trigonal Cd₃SeTe₂ (#156) by PBEsol (remark: without LO-TO splitting) => highest Γ-point phonon frequency 179 1/cm
In3Al2P4As (Imm2) by PET-OMAD-S (machine-learned potential) => formation energy from the elements -0.32 eV atom⁻¹
tetragonal Ca₄La₄IrRu (#139), +1% (001) biaxial strain by HSE06 => mean atomic volume 37.2 A^3/atom
cubic WMoPtAl (#216) by r²SCAN => mean atomic volume 15.2 A^3/atom
tetragonal Ru₂CuAl₃ (#123) by HISS => calculated energy gap 0.00 eV
lonsdaleite (carbon) (#194) by PBEsol on HSE06 bands + SOC => mean mobility of electrons over crystal directions at 300 K 22770 cm²/Vs, in-plane (basal) electron mobility at 300 K 16980 cm²/Vs, c-axis electron mobility μn (300 K) 34340 cm²/Vs, hole mobility at 300 K averaged over x, y and z 6682 cm²/Vs, in-plane (ab) hole mobility at 300 K 6676 cm²/Vs, hole drift mobility μp (∥ c, T = 300 K) 6694 cm²/Vs; vs experimental value: C (Fd-3m): hole mobility = 2100 cm²/(V s) (295 K, Hall mobility); C (graphite, P63/mmc): electron mobility = 20000 cm²/(V s) (in the basal plane, 298 K), electron mobility = 100 cm²/(V s) (along c, 300 K), hole mobility = 10100 cm²/(V s) (7e+18 carriers per cm³, in the basal plane, 300 K, majority carriers, natural single crystal, galvanomagnetic measurements), hole mobility = 90 cm²/(V s) (along c, 300 K); C (phase not stated): electron mobility = 1800 cm²/(V s)
rhombohedral BiInF₆ (#148) by r²SCAN => static εr 8.4
AgNiGaAl (P4mm) by PBEsol => density of electronic states g(E) within roughly 0.2 eV on either side of the Fermi level 0.263 states/eV per atom, ⟨vF⟩ 8.414 10⁵ m/s, G_VRH 31.45 GPa, modulus of elasticity (Hill average) 87.06 GPa, stiffness matrix element C11 170.8 GPa, stiffness matrix element C12 102.9 GPa
trigonal CsKAg₂Te₂ (#164) by HSE06 => formation energy from the elements -0.78 eV atom⁻¹
trigonal ReMoS₃Te (#156) by vdW-DF3-opt1 => mean atomic volume 19.0 A^3/atom
monoclinic KSnH (#11) by PET-MAD-S 1.6 (machine-learned potential) => G_VRH 10.52 GPa, modulus of elasticity (Hill average) 25.82 GPa, Voigt-Reuss-Hill Poisson ratio ν_VRH 0.228, polycrystalline longitudinal sound velocity 3.060 km s⁻¹, transverse elastic wave velocity in the polycrystal 1.817 km s⁻¹, elastic-constant Debye temperature TD 198.2 K
cubic InNiBi (#216), in the InNiSb lattice by BLYP => net spin moment 0.00 μ_B/atom
hexagonal Y₃CuIn₂Al₃ (#189) by MS0 => mean atomic volume 21.7 A^3/atom
orthorhombic Mn₂Al (#69) by rev-vdW-DF2 => mean atomic volume 11.4 A^3/atom
tetragonal RhPd₂In₃ (#123) by PBEsol (remark: without LO-TO splitting) => highest Γ-point phonon frequency 170 1/cm
In6P2As3Sb (P-4m2) by LDA (remark: without LO-TO splitting) => highest Γ-point phonon frequency 312 1/cm